First-principles data

HSE06 hybrid DFT gives NbIr3Si4 in R3 a calculated band-gap energy of 0.00 eV. LDA (VWN) predicts that trigonal Sn2Se3Te in P3m1 has a calculated band-gap energy of 0.00 eV. DSH gives rhombohedral AlInN2 in R-3m (-0.8% biaxial strain parallel to (11-20)) a calculated band-gap energy of 3.24 eV. When Al0.5In0.5N (alloy, wurtzite, P63mc) is measured, the optical gap is 2.56 eV (film, sputtered on sapphire, degenerate n-type 10^20-10^21 cm-3, Burstein-Moss shifted). M06 gives monoclinic InGeS3 in C2/m a calculated band-gap energy of 2.06 eV. DFT (PBEsol) gives Hg2Ge2P3As in C2 a calculated band-gap energy of 0.00 eV. mBJ predicts that orthorhombic TiSi2C3 in Pmm2 has a calculated band-gap energy of 1.86 eV. AM05 predicts that MgIn2O4 in Imma has a calculated band-gap energy of 1.46 eV. HSE06 hybrid DFT predicts that triclinic KYNa2I5Br in P1 has a calculated band-gap energy of 4.54 eV. DFT-LDA predicts that monoclinic BiSc3SeTe5 in Cm has a calculated band-gap energy of 0.63 eV. PBE0 predicts that 1T-hafnium(IV) selenide (sheared by +1.5% between the [1-100] and [0001] axes) has a calculated band-gap energy of 1.80 eV. In the lab, unstrained HfSe2 (P-3m1) shows a band gap of 1.1 eV. HSE06 hybrid DFT gives YOs2P2 in I4/mmm a calculated band-gap energy of 0.00 eV. HSE06+D3 gives monoclinic ZrHfCl4 in Pm a calculated band-gap energy of 1.44 eV.